r2SCAN meta-GGA gives a (100)-oriented surface of monoclinic ScGaO₃ (space group C2/m, No. 12) an ionization potential of 6.74 eV. r2SCAN meta-GGA gives the (010) surface of CsLiZn3O4 (space group Cm) an ionization potential of 4.74 eV. r2SCAN+U+rVV10 predicts that a (0001)-oriented surface of rhombohedral TiGeO₃ (space group R3̄, No. 148) has an ionization potential of 5.61 eV. r2SCAN meta-GGA predicts that a (100)-oriented surface of rock-salt GeSe has an ionization potential of 4.39 eV. In the lab, GeSe (orthorhombic layered, Pnma) shows an ionisation energy of 5.12 eV ((100) face, UPS). r2SCAN meta-GGA gives the (100) surface of Li2GeN2 (space group P21/c) an ionization potential of 4.16 eV. r2SCAN meta-GGA predicts that a (201̄)-oriented surface of monoclinic KBi₅S₈ (space group C2/m, No. 12) has an ionization potential of 4.84 eV. r2SCAN meta-GGA gives a (112̄0)-oriented surface of rhombohedral GaAlAsP (space group R3m, No. 160) an ionization potential of 5.56 eV. r2SCAN+U gives a (101̄2)-oriented surface of trigonal Ca₂VO₃ (space group P3̄m1, No. 164) an ionization potential of 1.96 eV.